tetragonal Li₂O₄Po (space group P4₁22)
functional: r²SCAN
volume: 11.7 Å³ per atom

tetragonal AlGa₂Zr (space group I4̄m2)
functional: r²SCAN
volume: 17.3 Å³ per atom

Ti5Ta4Sn4C6 (space group P3m1)
functional: GGA-PBEsol
volume: 14.1 Å³ per atom

NiAs-type magnesium telluride
functional: r²SCAN
volume: 26.3 Å³ per atom
expt.: MgTe (P63mc): volume = 32.42 Å³/atom (diffraction)

orthorhombic CaO₄Rh₂ (space group Pnma)
functional: HSE
volume: 10.7 Å³ per atom
expt.: volume = 10.48 Å³/atom (diffraction)

triclinic OSe₃Te (space group P1)
functional: r²SCAN+rVV10
volume: 25.6 Å³ per atom

orthorhombic Gd₂HfNa₂O₁₂Si₃ (space group Ibca)
functional: r²SCAN
volume: 12.1 Å³ per atom

triclinic B₇BrCaCu₁₆In₈Se₃₁ (space group P1)
functional: r²SCANh
volume: 21.2 Å³ per atom